Computed values

compound, symmetry, case, method, remark, result, experiment
L12 Rh₃Ta, Pm3̄m, "[001] axis strained by +2.4%, remaining dimensions unchanged", PET-OMAD-S (machine-learned potential), without LO-TO splitting, top optical phonon 215 cm⁻¹, -
In₃Rh₄Pd₂Gd₃, Imm2, -, PET-OMat-S (machine-learned potential), -, highest zone-centre vibration of the computed cell 154.9 cm⁻¹, -
Ga₄V₂Hf, I4/mmm, -, PBEsol, -, volume 14.9 Å³ per atom, -
CdAl4As4S, R3m, +0.5% biaxial strain in the (10-10) plane, HSE06, -, calculated band gap 2.22 eV, -
InAu₃, Pm3̄m, -, PET-MAD-S 1.6 (machine-learned potential), -, volume 18.6 Å³ per atom, InAu3 (Pmmn): volume 17.98 Å³/atom (diffraction)
YCuS2, P-421m, -, PBEsol, -, mean electron mass 0.37 electron masses, -
VAgBeO₄, I4̄, -, HSE06, -, calculated smallest direct gap 3.675 eV, -
CuCo₂Hf, P4/mmm, constrained to the HfRh₂Cu lattice, LDA, -, lowest optical phonon at the zone centre (negative if imaginary) 106.3 cm⁻¹, -
RuMnHf₂, Fm3̄m, -, PET-OMat-S (machine-learned potential), -, energy of formation -0.47 eV per atom, -
Li2GeSe2Te, Imm2, -, r²SCAN, -, longest distance from Te to its first shell of neighbours 2.868 Å, -
GaSb, Pa3̄, -, r²SCAN, -, energy of formation -0.11 eV per atom, "GaSb (zincblende, F-43m): formation enthalpy -44 kJ/mol (298 K)"
Y3Sc2InN6, C2/m, +2.4% uniaxial strain along [010], HSE06, -, calculated smallest direct gap 1.700 eV, -
Cu2CdSnSeTe3, Cm, +1.5% uniaxial strain along [010], MACE-MPA-0 (machine-learned potential), -, lowest optical phonon at the zone centre (negative if imaginary) 44.61 cm⁻¹, -
TiTa₅CN₅, P3m1, -, SevenNet-0 (machine-learned potential), -, energy of formation -0.98 eV per atom, -
AlYN₂, P2/m, -, PET-MAD-S 1.6 (machine-learned potential), -, volume 11.6 Å³ per atom, -
Pb2MgSnTe4, R3m, "+2% biaxial strain in the (11-20) plane, other dimensions held", HSE06, without LO-TO splitting, top optical phonon 194 cm⁻¹, -